Calculated properties

At the rVV10 level, an isolated sheet of ordered GeS0.5Se0.5 in No. 11 (1-layer slab) shows an ionization potential of 4.87 eV. As measured, GeS0.5Se0.5 (alloy, Pnma) has an ionisation energy of 5.6 eV (XPS).
At the r2SCAN level, the (11-20) surface of Cd3S2Te in P-3m1 (4.0 Å film) shows an ionization potential of 5.98 eV.
According to LDA, the (11-20) facet of ordered Mg0.5Zn0.5O in No. 166 (film thickness 6.1 Å) has an ionization potential of 5.28 eV.
According to PBE, the (010) facet of ordered Hf0.5Zr0.5O2 in No. 11 (film thickness 5.4 Å) has an ionization potential of 5.79 eV.